Calculated properties

When antiperovskite CCo3Mg is calculated with CHGNet 0.3.0 (machine-learned potential), the atomic volume is 10.8 Å3/atom.
When Li4AsH (I41/a) is calculated with PBE+D3(BJ), the atomic volume is 14.1 Å3/atom.
We ran PBE on C2SiTi (P63mc) (-1% biaxial strain parallel to (0001)) and found that its perpendicular strain ε⊥ along the (0001) normal is 0.871 %.
We ran AM05 on ordered PtNiGe0.25Si1.75 (Pm) (-3.6% biaxial strain parallel to (001)) and found that its calculated E_gap is 0.00 eV.
We ran PBE on a 2D slab of PtSe4Sn (uniaxial strain of -1.2% in the sheet plane, transverse to the shortest primitive vector) and found that its in-plane transverse strain is 0.245 %.
When CoV3 (Pm-3n) (+1.6% biaxial strain in (001), no Poisson relaxation) is calculated with PBEsol, the average nearest-neighbour interatomic distance is 2.389 Å, the minimum distance from V to its nearest neighbors is 2.301 Å and the maximum first-shell V–neighbour separation r_max is 2.857 Å.
We ran PBEsol on AgCoCuSn (F-43m) (at 10 gigapascals) and found that its a is 6.043 Å, its ρ is 10.51 g/cc, its average nearest-neighbour interatomic distance is 2.617 Å, its minimum distance from Ag to its nearest neighbors is 2.617 Å, its maximum first-shell Ag–neighbour separation r_max is 2.617 Å and its relative volume variation is -6.073 %.
When In2GaN3 (I4/mmm) (on the lattice of Sc2GaN3) is calculated with PET-OMat-S (machine-learned potential), the elastic stiffness c44 is 129.6 GPa, the Poisson's ratio (Voigt–Reuss–Hill average) is 0.291, the vL (polycrystal) is 6.963 km/s, the shear sound speed (polycrystalline) is 3.780 km/s and the Debye characteristic temperature from elastic data is 563.4 K.
When Al5CoCuNi3 (P4mm) is calculated with revTPSS, the calculated E_gap is 0.00 eV.
When Mo2N (R-3m) is calculated with PBEsol, the electronic DOS in a window of about ±0.2 eV centered on the Fermi energy is 0.561 states/eV per atom and the average Fermi velocity is 4.150 10⁵ m/s.
We ran PBE+U on MnO4Pb (P21/c) and found that its atomic volume is 15.3 Å3/atom.
When c-O2Zr is calculated with MACE-MPA-0 (machine-learned potential), the lowest optical phonon frequency at Γ (imaginary shown as negative) is 180.3 cm-1.
When BrHLi6S2 (C2) is calculated with PET-OMat-S+D3(BJ) (machine-learned potential), the lowest optical phonon frequency at Γ (imaginary shown as negative) is -68.05 cm-1.
When KNiPS4 (P42/mnm) (+3% biaxial strain parallel to (001)) is calculated with PET-OMat-S (machine-learned potential), the atomic volume is 29.2 Å3/atom.
When ordered Mg0.25Zn0.75S (P3m1) is calculated with PET-MAD-S 1.6+D3(BJ) (machine-learned potential), the VRH shear modulus G is 28.54 GPa, the Young's modulus E in the Hill approximation is 75.71 GPa, the elastic stiffness c11 is 113.3 GPa, the elastic stiffness c12 is 55.98 GPa, the elastic stiffness c13 is 45.37 GPa and the elastic stiffness c33 is 134.9 GPa.
We ran PBE on Ca2OI2 (Cmmm) and found that its ρ is 4.084 g/cc, its average nearest-neighbour interatomic distance is 2.726 Å, its a is 6.271 Å, its lattice constant b is 12.64 Å, its lattice parameter c is 3.590 Å and its average distance from the Ca site to its 2 nearest neighbors is 2.360 Å.
We ran PET-MAD-S 1.6 (machine-learned potential) on RhPt (R-3m) (+1.6% biaxial strain in the (0001) plane) and found that its total energy per atom referenced to zero strain is 9.073 meV atom⁻¹ and its average in-plane stress (tensile positive) is 6.124 GPa.
We ran LDA on Cs2Ga2O3S (R-3m) and found that its formation enthalpy is -1.71 eV/atom.
We ran r²SCAN on fluorite-type CoSi2 (at 6 gigapascals) and found that its atomic volume is 12.2 Å3/atom. Experimentally, CoSi2 (Fm-3m) at ambient pressure has a volume of 12.87 Å³/atom (diffraction).
When body-centered cubic Ta is calculated with PW91, the bulk elastic modulus is 197 GPa. In experiments on it, the bulk modulus is 192 GPa (bcc).
We ran HSE06@PBE on a 2D slab of MoSSe (remark: doubtful) and found that its CBM depth below vacuum is 3.88 eV.
When ordered Ge0.5Sn2.5N4 (Pm) (shear strain of +1.5% between the [001] and [010] directions) is calculated with HSE06@PBE (remark: doubtful: the cell may not be fully relaxed), the calculated E_gap is 1.21 eV.
When KTaO3 (Pm-3m) (started as P4/mbm) is calculated with r²SCAN, the ρ is 6.976 g/cc, the average nearest-neighbour interatomic distance is 2.163 Å, the a is 3.996 Å and the shortest Ta–X distance (X any atom) is 1.998 Å. Experimentally, it has a density of 7.012 g/cm³ (cubic perovskite) and a = 3.984 Å (X-ray powder diffraction).
When rock-salt NSc is calculated with PBEsol, the formation enthalpy is -2.09 eV/atom. When it is measured, the formation enthalpy is -284.5 kJ/mol (single crystal, 298 K).
We ran PET-OMat-S (machine-learned potential) on Mg3Li2Au (P-3m1) (+1.5% biaxial strain in the (10-10) plane, other dimensions held) and found that its total energy per atom referenced to zero strain is 2.562 meV atom⁻¹ and its average in-plane stress (tensile positive) is 1.456 GPa.
When LiScF4 (R-3m) (at 1.5 GPa) is calculated with BLYP, the calculated E_gap is 5.74 eV.
We ran r2SCAN+rVV10 on PbCaSn2O6 (P4/mmm) and found that its atomic volume is 13.1 Å3/atom.
When C7GeSi6 (R3m) is calculated with GFN1-xTB (tight binding), the average electron effective mass is 0.52 m0.
We ran MACE-MPA-0 (machine-learned potential) on MnO3Y (R-3c) and found that its atomic volume is 11.7 Å3/atom. Experiment gives MnO3Y (P63cm) a volume of 12.52 Å³/atom (200 K, diffraction).
We ran r²SCAN on NbO8Ta2Ti (Imm2) (remark: doubtful: it includes the strain energy of another functional's geometry) and found that its formation enthalpy is -2.96 eV/atom.
When Au3Cu4PdSn4 (Amm2) is calculated with SevenNet-l3i5 (machine-learned potential), the formation enthalpy is -0.15 eV/atom.
We ran LDA on LaScTe3 (P3m1) (using the LaAlTe3 cell parameters) and found that its hole effective mass mh* harmonically averaged over directions is 0.680 m0.